First-principles data

With r²SCAN0, we obtain for AlScN₂ in P6̄m2, no. 187 a calculated band gap of 3.87 eV.
Calculations on LiAlO2 in Pna21 with SevenNet-0 (machine-learned potential) yield an energy of formation of -2.77 eV per atom. Experimentally, LiAlO2 (P41212) has a formation enthalpy of -1188 kJ/mol (298.15 K, isoperibol solution calorimetry).